Calculated properties

formula	space group	system	method	remark	result	experiment
AlAgRuTa	I-4m2, no. 119	-	PET-OMat-S (machine-learned potential)	doubtful: the cell is unstable against strain in DFT	elastic constant C11 193.9 GPa; elastic constant C12 224.7 GPa; elastic constant C13 141.8 GPa; elastic constant C33 216.8 GPa; elastic constant C44 52.31 GPa	-
CaP₆	Pm-3m, no. 221	-	MACE-MPA-0 (machine-learned potential)	-	formation energy 0.5 eV per atom	-
Al₃Mo	Pm-3m, no. 221	-	r2SCAN	-	density of states within about 0.2 eV of the Fermi level 0.537 states/eV per atom; mean Fermi velocity 5.767 10⁵ m/s; spin polarisation near the Fermi level 9.41 %; largest spin moment on one atom 1.048 μB; Drude plasma energy (mean over directions) 6.053 eV; resistivity times mean free path, ρλ (mean over directions) 8.859 10⁻¹⁶ Ω m²	-
ZnMgO₂	P-4m2, no. 115	-1.6% isotropic strain within the (100) plane	PBEsol	-	hole mass (harmonic mean over directions) 0.824 m_e; shear modulus (Hill average) 40.06 GPa; Young's modulus (Hill average) 109.8 GPa; energy relative to the unstrained cell 4.567 meV/atom; mean in-plane stress, positive in tension -3.390 GPa	-
GaNb₃	Pm-3n, no. 223	at the lattice parameters of Mo₃Ga	PBE	-	density of states within about 0.2 eV of the Fermi level 1.227 states/eV per atom	-
BaPbSe2	P4/mmm	-	PBEsol	-	shear modulus (Hill average) 22.73 GPa; Young's modulus (Hill average) 58.45 GPa; Poisson's ratio (Hill average) 0.285; longitudinal speed of sound in a polycrystal 3.405 km/s; transverse speed of sound in a polycrystal 1.866 km/s; elastic Debye temperature 195.2 K	-
RuAl	P6₃/mmc, no. 194	-	vdW-DF-cx	-	volume 14 Å³ per atom	RuAl (Pm-3m): volume 13.39 Å³/atom (diffraction)
ZB GaAs	-	P = 8 GPa	PBE0@PBE	-	computed smallest direct gap 2.788 eV	GaAs (zincblende, F-43m) at ambient pressure: band gap 1.43 eV
Al₂AsSb	P-4m2, no. 115	+0.75% isotropic strain within the (001) plane	GW (G0W0 from PBE)	-	computed smallest direct gap 1.304 eV	-
VFeSb	F-43m	-	HSE06	-	computed band gap 1.4 eV	-
Hf2Au	I4/mmm	+2.4% biaxial strain in the (001) plane, other dimensions held	r2SCAN	-	resistivity times mean free path, ρλ (in the basal plane) 20.05 10⁻¹⁶ Ω m²; resistivity times mean free path, ρλ (along c) 35.66 10⁻¹⁶ Ω m²; energy relative to the unstrained cell 21.33 meV/atom; mean in-plane stress, positive in tension 6.703 GPa	-
rhombohedral GeTe	-	-2.4% isotropic strain within the (0001) plane	r2SCAN	-	lattice constant a 4.086 Å; lattice constant c 11.37 Å; density 6.066 g/cm³; mean distance to the nearest neighbour 2.782 Å; shortest distance from Te to its first shell of neighbours 2.782 Å; longest distance from Te to its first shell of neighbours 3.307 Å	unstrained GeTe (R3m): a = 4.173, c = 10.691 Å (300 K, diffraction), density 6.2 g/cm³ (approximate)